Calculated properties

With HSE06, we obtain for the (010) facet of SnMnSb<sub>2</sub>O<sub>8</sub> (space group Cmmm, orthorhombic) (10.2 Å film) (remark: not the ground state; doubtful) a computed E<sub>g</sub> of 0.73 eV. With HSE06, we obtain for the (11-20) facet of Cu<sub>2</sub>Ca<sub>2</sub>AsSb (space group P-6m2, hexagonal) (6.4 Å film) a computed E<sub>g</sub> of 1.02 eV. Calculations on In4Sb2Te9 (space group C2/m) with LDA yield a computed E<sub>g</sub> of 0.00 eV. Calculations on the (100) facet of Zn<sub>2</sub>MgSe<sub>2</sub>Te (space group Imm2, orthorhombic) (6.2 Å film) with HISS yield a computed E<sub>g</sub> of 3.37 eV. Calculations on VNb<sub>2</sub>ZrN<sub>4</sub> (space group Imm2, orthorhombic) with r²SCAN+SOC yield a computed E<sub>g</sub> of 0.00 eV. Calculations on ZnInNO (space group Pca21) with HSE06 yield a computed E<sub>g</sub> of 1.33 eV. Calculations on CoSn4 (space group Ccce) with HSE06 yield a computed E<sub>g</sub> of 0.00 eV. With r2SCAN, we obtain for Hg<sub>2</sub>CdMgS<sub>4</sub> (space group I-42m, tetragonal) a computed E<sub>g</sub> of 1.17 eV. With r2SCAN, we obtain for the (110) facet of Ir<sub>3</sub>Ru (space group P4/mmm, tetragonal) (9.5 Å film) a computed E<sub>g</sub> of 0.00 eV. With r2SCAN, we obtain for the (110) surface of Ge3Si (space group I-42d) (4.0 Å film, hydrogen-capped) a computed E<sub>g</sub> of 2.38 eV. With HSE06, we obtain for a film, in (10-10) orientation, of MoVSi (about 12 Å thick (on the ordered crystal's own axes), with Zr for the outermost V) a computed E<sub>g</sub> of 0.00 eV. In the lab, Zn0.40Cd0.60Te (alloy, F-43m) shows a band gap of 1.84 eV (film, 4.5 K, exciton photoluminescence plus binding energy). With HSE06, we obtain for Zn<sub>2</sub>Cd<sub>3</sub>Te<sub>5</sub> (space group Cm, monoclinic) a computed E<sub>g</sub> of 1.70 eV. Calculations on the (10-10) facet of Hf<sub>2</sub>Si (space group P-62m, hexagonal) (12.5 Å film) with r²SCAN+SOC yield a computed E<sub>g</sub> of 0.00 eV. Calculations on PbAu<sub>2</sub>PtLa<sub>4</sub> (space group Cm, monoclinic) with PBEsol yield a computed E<sub>g</sub> of 0.00 eV. With PBEsol, we obtain for the (010) facet of Zn<sub>5</sub>Sc<sub>6</sub>Si (space group Cmmm, orthorhombic) (14.0 Å film) a computed E<sub>g</sub> of 0.00 eV. Calculations on the (100) surface of NbMoN (space group P4/nmm) (12.3 Å film) with PBEsol yield a computed E<sub>g</sub> of 0.00 eV. Calculations on the (100) facet of PtCo<sub>2</sub> (space group Pnma, orthorhombic) (10.3 Å film) with HSE06 yield a computed E<sub>g</sub> of 0.00 eV. Calculations on HgSnS<sub>2</sub> (space group R-3m, rhombohedral) with HSE06 yield a computed E<sub>g</sub> of 0.63 eV. With HSE06, we obtain for the (11-20) surface of Al2PAs (space group R-3m) (3.6 Å film) a computed E<sub>g</sub> of 0.81 eV. Calculations on the (110) surface of Rh3PtAl4 (space group P4/mmm) (6.2 Å film) with PBEsol yield a computed E<sub>g</sub> of 0.00 eV. With HSE06, we obtain for the (101) surface of Ag9Cu (space group P4/m) (6.8 Å film) a computed E<sub>g</sub> of 0.00 eV. With HSE06, we obtain for the (0001) facet of GaCo<sub>2</sub>Ge<sub>2</sub> (space group P-3m1, trigonal) (4.7 Å film) a computed E<sub>g</sub> of 0.00 eV. When GeS (Pnma) is measured, the band gap is 1.6 eV (nanostructure, 60 layers, absorption edge). With rVV10, we obtain for a 2D form of GeS (space group P6<sub>3</sub>mc, hexagonal) (3 layers) (remark: doubtful: the smearing may have much effect on the result) a computed E<sub>g</sub> of 0.18 eV. Calculations on the (010) surface of Pt5In (space group C2/m) (8.5 Å film) with HSE06 yield a computed E<sub>g</sub> of 0.00 eV.